First-principles data

Crystal & Space group & Method & Remark & Calculated band gap E_g [eV] & experiment \\
\hline
Fe3Si2O8 & P21/c & HSE & - & 1.9 & - \\
As1 Er1 O1 Zn1 & P4/nmm & HSE & 4f levels left out & 1.7 & - \\
Mg6 S5 Se1 & C2/m & HSE & - & 3.5 & - \\
KTaOCl4 & C2 & GW (G0W0@HSE06) & - & 5.9 & - \\
Ga2 Mn1 Se4 & I-4 & HSE & - & 2.7 & band gap = 2.67 eV (defective chalcopyrite, single crystal, 0 K, temperature-dependent optical absorption) \\
Ag2 S2 Sr1 & P-3m1 & HSE & - & 1.9 & - \\
wurtzite CdTe & - & r²SCAN & - & 1.2 & CdTe (P63mc): band gap = 1.47 eV (film, UV-Vis absorption) \\
Ag1 Rh1 S2 & P2_1/m & r²SCAN & - & 0.9 & - \\